First-principles data

With r2SCAN, we obtain for Al4SiC4 (P63mc) an average volume per atom of 11.2 Å³ per atom. Measurements on it find a volume of 11.20 Å³/atom (298 K, diffraction).

With PBEsol, we obtain for Ag2TeS (Cmc2_1, no. 36) (remark: without LO-TO splitting) an ω_max(Γ) of 268 1/cm.